Computed values

Y2Hf2O7 (P21) by DFT (r2SCAN) -> density 7.75 g/cc, formation energy ΔE_cp relative to the most competing phases 68 meV per atom, crystal binding energy relative to isolated atoms 7.51 eV/atom
Li3P (R-3m) by LAK -> volume 13.8 A^3/atom; vs expt.: Li3P (P63/mmc): volume = 14.63 Å³/atom (167 K, diffraction)
H3PO2 (Cmc21) by r²SCAN+D4 -> total magnetic moment per atom 0.00 Bohr magnetons per atom
Cu3O4 (P21/c) by DFT (r2SCAN) -> formation energy per atom -0.67 eV/atom
UNiSi (Pnma) by DFT (r2SCAN) -> total magnetic moment per atom 0.00 Bohr magnetons per atom
TlCu2IBr2 (Cmcm) by hybrid DFT (HSE06) -> theoretical smallest direct gap 3.28 eV
CoFeCl6 (R3) by r²SCAN+U -> volume 23.1 A^3/atom
Cs2PdBr4 (P4/mmm) by HSEsol -> formation energy per atom -1.39 eV/atom